Formula; Symmetry; System; Theory; Remark; Result; measured
rhombohedral InScO3; R32; (0001) plane strained biaxially by +1%; r2SCAN meta-GGA; -; volume 12.5 Å³/atom; -
α-chromium; -; -; r2SCAN meta-GGA; -; "C44 111.9 GPa; ν_H 0.284; longitudinal sound speed in the polycrystalline material 7.826 km s⁻¹; transverse wave speed c_T in a polycrystalline solid 4.297 km s⁻¹; Debye temperature derived from elastic moduli 635.1 K"; C44 100 GPa (bcc, single crystal, 300 K, adiabatic), Poisson's ratio 0.21 (polycrystal, 295 K), longitudinal speed of sound 6.608 km/s (polycrystal, 293 K), transverse speed of sound 4.005 km/s (polycrystal, 293 K), Debye temperature 630 K (calorimetric, low-temperature limit)
tetragonal HgNa2O2; I4/mmm; +2.4% biaxial strain in (001), no Poisson relaxation; DFT (PBE); -; "mean nearest-neighbour distance 2.150 Å; minimum first-shell distance around Hg 2.012 Å; maximum first-shell bond length around mercury 2.012 Å"; -
monoclinic CuSbBr4; P2/m; -; PBEsol+D3; doubtful; directionally averaged hole effective mass (harmonic mean) 1.068 m0; -
trigonal MoWSe2Te2; P3m1; (0001) plane strained biaxially by -1%; PBE+D3(BJ); doubtful: the k-points may have missed a band edge, or a crossing of bands; average electron effective mass 0.45 m0; -
trigonal VSc2N3; P-3m1; uniaxial strain ε = +1.2% along [11-20]; PET-OMAD-S (machine-learned potential); -; volume 10.1 Å³/atom; -
hexagonal MoSSe; P-6m2; -; HSE06@PBE; -; computed electronic band gap 1.19 eV; MoSSe (P3m1): band gap 1.96 eV (film, 1 layer, 13 K, scanning tunnelling spectroscopy)
CrVO3; R32; -2% biaxial strain in the (0001) plane; MACE-MPA-0 (machine-learned potential); -; volume 10.3 Å³/atom; -
CaZn2Si2; Imm2; -; DFT (PBE); -; density of states within about 0.2 eV of the Fermi energy 0.247 states/eV per atom; -
tetragonal Al2Ga3InN6; P-4m2; -; DFT (PBE); -; volume 12.0 Å³/atom; -
monoclinic ZnMn8Zr3; Cm; -; DFT (PBE); -; largest single-site spin moment (m_max) 1.840 Bohr magnetons; -
Heusler SnMnNi2; Fm-3m; (111) plane strained biaxially by -1.6%; DFT-LDA; -; volume 12.6 Å³/atom; unstrained SnMnNi2 (Fm-3m): volume 13.85 Å³/atom (diffraction)
trigonal MoWS2Te2; P3m1; pressurized to 4 GPa; rev-vdW-DF2; -; volume 20.0 Å³/atom; -
RbKLu2S4; C2/m; -; r2SCAN meta-GGA; -; computed electronic band gap 2.73 eV; -
rhombohedral AlGaPSb; R3m; -; PET-OMAD-S+D3(BJ) (machine-learned potential); without LO-TO splitting; highest Γ-point phonon frequency 399 cm^-1; -
monoclinic SnMg2SiN4; C2; +3.6% biaxial strain in (001), no Poisson relaxation; r2SCAN meta-GGA; -; computed minimum vertical band gap 2.305 eV; -
tetragonal barium iron niobate; P4/mmm; uniaxial strain ε = +2.4% along [001]; DFT (PBEsol); not the ground state; volume 13.2 Å³/atom; -
monoclinic NbLiS3; C2/m; -; DFT (PBE); -; volume 20.1 Å³/atom; -
orthorhombic GaIn3Se4; Cmmm; -; r2SCAN meta-GGA; -; density of states within about 0.2 eV of the Fermi energy 0.347 states/eV per atom; -
trigonal Sn3Si5; P3m1; -; DFT (PBEsol); -; formation energy per atom 0.16 eV/atom; -
La2Au2SnAs; P-6m2; -1% biaxial strain in the (0001) plane; CHGNet 0.3.0 (machine-learned potential); -; volume 25.4 Å³/atom; -
monoclinic vanadium(II) chloride; C2/m; -; r2SCAN meta-GGA; -; largest single-site spin moment (m_max) 2.428 Bohr magnetons; -
CdSeMoO6; -; atomically thin sheet; WC; -; conduction band minimum below the vacuum level 5.41 eV; -
monoclinic NiLiP2O7; C2; (100) plane strained biaxially by +0.8%; r2SCAN meta-GGA; -; magnetization M 0.09 μB/atom; -
cubic NiFe2; Fm-3m; -; DFT (PBEsol); -; magnetization M 2.11 μB/atom; -
monoclinic GeSi2N4; Cc; uniaxial strain ε = -1.6% along [010]; PET-MAD-S 1.6+D3(BJ) (machine-learned potential); -; volume 9.9 Å³/atom; -
monoclinic Sn4Ni3Co3S4; Cm; -; DFT (PBEsol); -; "unit-cell edge length a 9.216 Å; length of lattice vector b 5.323 Å; unit-cell edge length c 9.279 Å; D_calc 7.406 g/cc; mean nearest-neighbour distance 2.289 Å; lattice parameter β (conventional cell) 109.7 °"; -
rhombohedral NiBrI; R3m; -; DFT (PBE); doubtful: it includes the strain energy of another functional's geometry; formation energy per atom -0.40 eV/atom; -
tetragonal Zn2Mg6CN; P4/mmm; -; DFT (PBE); without LO-TO splitting; highest Γ-point phonon frequency 584 cm^-1; -
WTe2; -; sheet, +1.6% uniaxial strain in its plane, at right angles to a shortest lattice vector; RPBE; -; ionisation energy 4.58 eV; -
defect chalcopyrite cadmium thioaluminate; -; -; HSE03; -; computed electronic band gap 3.61 eV; optical gap 3.94 eV (assuming a direct transition, at 85 K, from optical transmittance and reflectance, on a single crystal)
monoclinic zirconium tritelluride; P2_1/m; -; HSE06 hybrid DFT; -; computed electronic band gap 0.00 eV; band gap 0 eV (monoclinic, a metal, no gap)